DFT results

Ba3Sc2Cu6Cd2O5 (space group Pmm2) by r²SCAN → mean atomic volume 17.2 Å³/atom
(010)-oriented Al5Si18C20PN4 surface (space group Pm) by r²SCAN → E_surf 2.95 J/m²
SrLa2Ga2O7 (space group I4/mmm) by r²SCAN → mean atomic volume 12.8 Å³/atom
NaNb8In (space group P4mm) by r2SCAN+rVV10 → elongation of the equilibrium crystal habit 1, Wulff shape flatness 5.46, area fraction of the dominant facet family in the Wulff shape 75 %, area-weighted mean surface energy from the Wulff construction 0.76 J/m², formation energy at a particle size of 5 nm 0.176 eV per atom, Wadell sphericity of the Wulff polyhedron 0.58
CsCuHfSe3 (space group P21/m) by HSE06 → theoretical smallest direct gap 1.29 eV, theoretical band gap with SOC 1.23 eV, crystal density 6.05 g cm⁻³, energy above the lowest-energy combination of other phases -18 meV/atom; vs experiment: CsCuHfSe3 (Cmcm): band gap = 1.2 eV (powder, diffuse reflectance)
NaBiTiO4 (space group P2/c) by r2SCAN+rVV10, without spin-orbit coupling, averaged at 300 K, over all directions → direction-averaged hole mass 2.11 mₑ
Mg2ZnN2 (space group P-4m2) by a learned potential, on a structure that the potential relaxed and DFT didn't → equilibrium volume V0 from ML force field relaxation only (no DFT relaxation) 12.62 Å³/atom, ΔEf with both energy and relaxation from an ML potential instead of DFT -0.262 eV per atom, MLIP energy above competing phases (MLIP-relaxed structure, no DFT relaxation) 374 meV/atom
La2TaRu3 (space group R-3m) by r2SCAN+rVV10 → theoretical E_gap 0.00 eV
copper dinitrate (space group P21/c) by r2SCAN+U+rVV10 → mean atomic volume 11.2 Å³/atom; vs experiment: Cu(NO3)2 (Pmn21): volume = 12.92 Å³/atom (diffraction)
PbCd9Be10Te20 (space group I-4) by r2SCAN+rVV10 → magnetic moment 0.00 μB/atom
Mn8Pd15Ge8H (space group F-43m) by r²SCAN → ΔHf -0.40 eV per atom
Ba4Sr4Y4Al3SiO17N2F (space group Cm) by HSE06 → theoretical smallest direct gap 4.12 eV, theoretical band gap with SOC 4.06 eV